First-principles data

We ran r2SCAN on trigonal Tl2ReF6 (P-3m1, trigonal) and found that its largest atomic magnetic moment is 1.48 μB, its magnetization is 0.00 T and its energetic preference for ferromagnetism over the lowest-lying alternative ordering is -1 meV per magnetic atom.
We ran r²SCAN+U+rVV10 on monoclinic KMnO2 (P2_1/m, monoclinic) and found that its largest atomic magnetic moment is 3.32 μB, its magnetization is 0.00 T and its energetic preference for ferromagnetism over the lowest-lying alternative ordering is -46.6 meV per magnetic atom.
When rhombohedral MnSnF6 (R-3, rhombohedral) is calculated with PBE, the largest atomic magnetic moment is 4.15 μB, the magnetization is 0.00 T and the energetic preference for ferromagnetism over the lowest-lying alternative ordering is -19 meV per magnetic atom.
When Mn5Al8 (I4/mmm) is calculated with r2SCAN, the largest atomic magnetic moment is 4.19 μB, the magnetization is 0.34 T, the modulus of the electron spin polarization P(EF) is 18 % and the energetic preference for ferromagnetism over the lowest-lying alternative ordering is -25 meV per magnetic atom.
We ran r²SCAN+U on monoclinic Li7Mn2Sn4O14 (C2, monoclinic) and found that its largest atomic magnetic moment is 4.14 μB, its magnetization is 0.00 T and its energetic preference for ferromagnetism over the lowest-lying alternative ordering is -4 meV per magnetic atom.
When cubic Li2Ti6H7 (Fm-3m, cubic) is calculated with r2SCAN, the largest atomic magnetic moment is 0.23 μB, the magnetization is 0.23 T, the modulus of the electron spin polarization P(EF) is 59 % and the energetic preference for ferromagnetism over the lowest-lying alternative ordering is 4.9 meV per magnetic atom.
When perovskite BaUS3 is calculated with PBE, the largest atomic magnetic moment is 1.84 μB, the magnetization is 0.17 T, the modulus of the electron spin polarization P(EF) is 100 % and the energetic preference for ferromagnetism over the lowest-lying alternative ordering is 18 meV per magnetic atom.
When tetragonal FeCoP (P4_2/mmc, tetragonal) is calculated with r2SCAN, the largest atomic magnetic moment is 2.01 μB, the magnetization is 0.00 T, the modulus of the electron spin polarization P(EF) is 0.0 % and the energetic preference for ferromagnetism over the lowest-lying alternative ordering is -72 meV per magnetic atom.
We ran r²SCAN+U on tetragonal KFe2OF5 (P4/mmm, tetragonal) and found that its largest atomic magnetic moment is 3.84 μB, its magnetization is 0.00 T and its energetic preference for ferromagnetism over the lowest-lying alternative ordering is -232.2 meV per magnetic atom.
We ran r²SCAN+U+rVV10 on rhombohedral FeMoCl6 (R-3, rhombohedral) and found that its largest atomic magnetic moment is 4.01 μB, its magnetization is 0.13 T and its energetic preference for ferromagnetism over the lowest-lying alternative ordering is -123.4 meV per magnetic atom.
We ran r²SCAN+U+rVV10 on Ca2MnO2(OH)3 (P-1) and found that its largest atomic magnetic moment is 3.31 μB, its magnetization is 0.00 T and its energetic preference for ferromagnetism over the lowest-lying alternative ordering is -42 meV per magnetic atom.
We ran r²SCAN+U on LiNi2O4 (Imma) and found that its largest atomic magnetic moment is 1.85 μB, its magnetization is 0.54 T, its modulus of the electron spin polarization P(EF) is 100 % and its energetic preference for ferromagnetism over the lowest-lying alternative ordering is 38 meV per magnetic atom.
We ran r²SCAN+U+rVV10 on tetragonal K2CuFeCl6 (P4/m, tetragonal) (remark: the magnetic order is undecided) and found that its largest atomic magnetic moment is 4.00 μB, its magnetization is 0.00 T, its modulus of the electron spin polarization P(EF) is 0.0 % and its energetic preference for ferromagnetism over the lowest-lying alternative ordering is -73 meV per magnetic atom.
We ran r2SCAN on orthorhombic Gd3FeO6 (Cmc2_1, orthorhombic) and found that its largest atomic magnetic moment is 6.85 μB, its magnetization is 1.34 T and its energetic preference for ferromagnetism over the lowest-lying alternative ordering is -15 meV per magnetic atom.
We ran r2SCAN on CeRu2Ge2 (I4/mmm) and found that its largest atomic magnetic moment is 0.90 μB, its magnetization is 0.12 T and its modulus of the electron spin polarization P(EF) is 32 %. In experiments on it, the ordered moment is 1.98 μB (for Ce, 1.5 K, neutron powder diffraction) and the saturation moment per atom is 0.43 μB.
When triclinic NaMn2O3(OH) (P-1, triclinic) is calculated with r²SCAN+U+rVV10, the largest atomic magnetic moment is 3.31 μB, the magnetization is 0.00 T and the energetic preference for ferromagnetism over the lowest-lying alternative ordering is -41 meV per magnetic atom.
When CsU2O6 (Imma) is calculated with r²SCAN+U, the largest atomic magnetic moment is 0.90 μB, the magnetization is 0.00 T and the energetic preference for ferromagnetism over the lowest-lying alternative ordering is -4 meV per magnetic atom.
When tetragonal NaEuMo2O8 (I-4, tetragonal) is calculated with r2SCAN (remark: the magnetic order is undecided), the largest atomic magnetic moment is 5.98 μB, the magnetization is 0.45 T and the energetic preference for ferromagnetism over the lowest-lying alternative ordering is 0.0 meV per magnetic atom.
We ran r²SCAN+U on Bi2CoFeO6 (Pmn21) and found that its largest atomic magnetic moment is 3.73 μB, its magnetization is 0.00 T and its energetic preference for ferromagnetism over the lowest-lying alternative ordering is -147 meV per magnetic atom.
When monoclinic Ca2MnPoO6 (P2_1/m, monoclinic) is calculated with r²SCAN+U, the largest atomic magnetic moment is 3.05 μB, the magnetization is 0.00 T, the modulus of the electron spin polarization P(EF) is 0.0 % and the energetic preference for ferromagnetism over the lowest-lying alternative ordering is -6 meV per magnetic atom.
When orthorhombic Sr3PrMn4O12 (Amm2, orthorhombic) is calculated with r2SCAN (remark: 4f moments left out), the largest atomic magnetic moment is 2.64 μB, the magnetization is 0.00 T, the modulus of the electron spin polarization P(EF) is 0.0 % and the energetic preference for ferromagnetism over the lowest-lying alternative ordering is -19 meV per magnetic atom.
We ran r²SCAN+U on rhombohedral AgNiF3 (R-3c, rhombohedral) and found that its largest atomic magnetic moment is 1.74 μB, its magnetization is 0.00 T and its energetic preference for ferromagnetism over the lowest-lying alternative ordering is -53 meV per magnetic atom.
We ran r²SCAN+U on orthorhombic LiMnSbO4 (Imma, orthorhombic) and found that its largest atomic magnetic moment is 4.03 μB, its magnetization is 0.00 T and its energetic preference for ferromagnetism over the lowest-lying alternative ordering is -19 meV per magnetic atom.
When cubic LaMn3N (Pm-3m, cubic) is calculated with r2SCAN, the largest atomic magnetic moment is 3.18 μB, the magnetization is 1.40 T, the modulus of the electron spin polarization P(EF) is 64 % and the energetic preference for ferromagnetism over the lowest-lying alternative ordering is 46 meV per magnetic atom.
When trigonal FeRhSi (P-3m1, trigonal) is calculated with r²SCAN+rVV10, the largest atomic magnetic moment is 3.16 μB, the magnetization is 0.91 T, the modulus of the electron spin polarization P(EF) is 5 % and the energetic preference for ferromagnetism over the lowest-lying alternative ordering is 13 meV per magnetic atom.
We ran r²SCAN+U on triclinic Li3NiF5 (P1, triclinic) and found that its largest atomic magnetic moment is 1.74 μB, its magnetization is 0.00 T and its energetic preference for ferromagnetism over the lowest-lying alternative ordering is -20.1 meV per magnetic atom.
When rhombohedral RbMoO2 (R-3m, rhombohedral) is calculated with r²SCAN+U, the largest atomic magnetic moment is 1.80 μB, the magnetization is 0.00 T and the energetic preference for ferromagnetism over the lowest-lying alternative ordering is -39 meV per magnetic atom.
We ran r2SCAN on tetragonal CuCo2Se2 (I4/mmm, tetragonal) (remark: the magnetic order is undecided) and found that its largest atomic magnetic moment is 2.03 μB, its magnetization is 0.00 T, its modulus of the electron spin polarization P(EF) is 0.0 % and its energetic preference for ferromagnetism over the lowest-lying alternative ordering is -4 meV per magnetic atom.
We ran r2SCAN on trigonal BiMnTaO6 (P312, trigonal) and found that its largest atomic magnetic moment is 2.51 μB, its magnetization is 0.00 T and its energetic preference for ferromagnetism over the lowest-lying alternative ordering is -4 meV per magnetic atom.
When RbGdRu4P4 (P4/mmm) is calculated with r2SCAN, the largest atomic magnetic moment is 7.04 μB, the magnetization is 0.00 T and the modulus of the electron spin polarization P(EF) is 0.0 %.
We ran r2SCAN on tetragonal LiTiF4 (I4_1md, tetragonal) and found that its largest atomic magnetic moment is 0.68 μB, its magnetization is 0.00 T and its energetic preference for ferromagnetism over the lowest-lying alternative ordering is -92 meV per magnetic atom.
We ran r2SCAN on triclinic AgCr2O4(SO4)2 (P-1, triclinic) and found that its largest atomic magnetic moment is 1.73 μB, its magnetization is 0.05 T, its modulus of the electron spin polarization P(EF) is 97 % and its energetic preference for ferromagnetism over the lowest-lying alternative ordering is 40 meV per magnetic atom.